First-principles data

## SnPtS4 (C2/m), +1% biaxial strain in the (100) plane
DFT-LDA results
volume: 19.7 Å³/atom

## SnSiC2 (P3m1, trigonal), -1.5% uniaxial strain along [1-100]
GGA-PBEsol results
volume: 12.9 Å³/atom

## TiO2 (Pnma, orthorhombic), -1% biaxial strain in the (010) plane
Buckingham (force field) results
remark: doubtful: it relaxed to a cell whose proportions differ from the given one's by over 8%
volume: 16.8 Å³/atom
lab value: unstrained TiO2 (P42/mnm): volume 10.40 Å³/atom (diffraction)

## NbWSi4 (Amm2, orthorhombic), +1.2% biaxial strain in the (010) plane
r2SCAN meta-GGA results
volume: 14.5 Å³/atom

## HfZr (P-6m2, hexagonal)
GGA-PBEsol results
volume: 22.0 Å³/atom

## VCl2 (C2/m), -1% biaxial strain in the (001) plane
PET-OMat-S+D3(BJ) (machine-learned potential) results
remark: doubtful: it relaxed to a cell whose proportions differ from the given one's by over 8%
volume: 20.6 Å³/atom

## CsLi3S2 (P-3m1, trigonal), -1% biaxial strain in the (0001) plane
GGA-PBE results
volume: 33.3 Å³/atom

## Ga3AlAs4 (Pmm2, orthorhombic), -2% biaxial strain in the (100) plane
GGA-PBE results
volume: 23.2 Å³/atom

## InGa2BN4 (P3m1)
r2SCAN meta-GGA results
volume: 11.1 Å³/atom

## tetragonal LiInO2, at 5 GPa
PET-MAD-S 1.6 (machine-learned potential) results
volume: 10.4 Å³/atom

## Ba2YCu5S6 (C2/m), +1.5% biaxial strain in the (100) plane
MACE-MPA-0 (machine-learned potential) results
volume: 21.1 Å³/atom

## MnTe (P63/mmc), +2.4% biaxial strain in the (0001) plane
GGA-PBEsol results
volume: 22.7 Å³/atom
lab value: unstrained MnTe (Fm-3m): volume 26.73 Å³/atom (diffraction)

## CrAsO4 (I-4, tetragonal)
r2SCAN meta-GGA results
volume: 16.0 Å³/atom

## Ge4Sn (C2/m)
DFT-LDA results
volume: 23.9 Å³/atom

## Ti2C (R-3m, rhombohedral)
GFN1-xTB (tight binding) results
volume: 12.7 Å³/atom

## MgZn3O4 (Amm2, orthorhombic)
r2SCAN meta-GGA results
volume: 12.4 Å³/atom

## TiAl12 (Im-3, cubic)
GGA-PBEsol results
volume: 16.8 Å³/atom

## Pb3SnSe4 (P4/mmm, tetragonal), +0.8% uniaxial strain along [110]
GGA-PBE results
volume: 29.7 Å³/atom

## Mo3CrN4 (P-6m2, hexagonal), +1.6% biaxial strain in the (0001) plane
GGA-PBE results
volume: 9.8 Å³/atom

## LiTaO3 (P4/mbm, tetragonal)
GGA-PBE results
volume: 11.6 Å³/atom
lab value: LiTaO3 (R3c): volume 10.56 Å³/atom (diffraction)

## HfSiO4 (F-43m, cubic)
r2SCAN meta-GGA results
volume: 22.8 Å³/atom
lab value: HfSiO4 (I41/amd): volume 10.73 Å³/atom (diffraction)

## Ba2CaWO6 (I4/m, tetragonal)
SCAN results
volume: 14.8 Å³/atom
lab value: volume 14.76 Å³/atom (diffraction)

## In4AlP5 (R3m, rhombohedral), -2% uniaxial strain along [0001]
GFN1-xTB (tight binding) results
volume: 25.2 Å³/atom

## tetragonal TlS (I4/mcm, tetragonal), at 8 GPa
GGA-PBEsol results
volume: 21.2 Å³/atom
lab value: TlS (I4/mcm) at ambient pressure: volume 25.76 Å³/atom (diffraction)

## RuSTe (Cm, monoclinic), -2% biaxial strain in the (001) plane
SevenNet-l3i5 (machine-learned potential) results
volume: 20.4 Å³/atom

## TiCrN2 (P4/mmm), +2.4% biaxial strain in the (110) plane
DFT-LDA results
volume: 9.1 Å³/atom

## TiC (P6_3/mmc, hexagonal)
GGA-PBEsol results
volume: 11.8 Å³/atom
lab value: TiC (Fm-3m): volume 10.13 Å³/atom (diffraction)

## Cu2SnTe3 (Cc, monoclinic)
GGA-PBE results
volume: 29.6 Å³/atom

## ferroelectric orthorhombic ZrO2, -1.2% uniaxial strain along [100]
GGA-PBEsol results
volume: 11.1 Å³/atom
lab value: unstrained ZrO2 (Pca21): volume 11.28 Å³/atom (diffraction)

## Mg2CdZnO4 (P3m1, trigonal), -1% biaxial strain in the (11-20) plane
GGA-PBEsol results
volume: 12.7 Å³/atom

## LuMn4Al8 (I4/mmm, tetragonal), at 4 GPa
GGA-PBE results
volume: 14.0 Å³/atom

## TiFeCoNi (P4mm, tetragonal)
GGA-PBE results
volume: 12.3 Å³/atom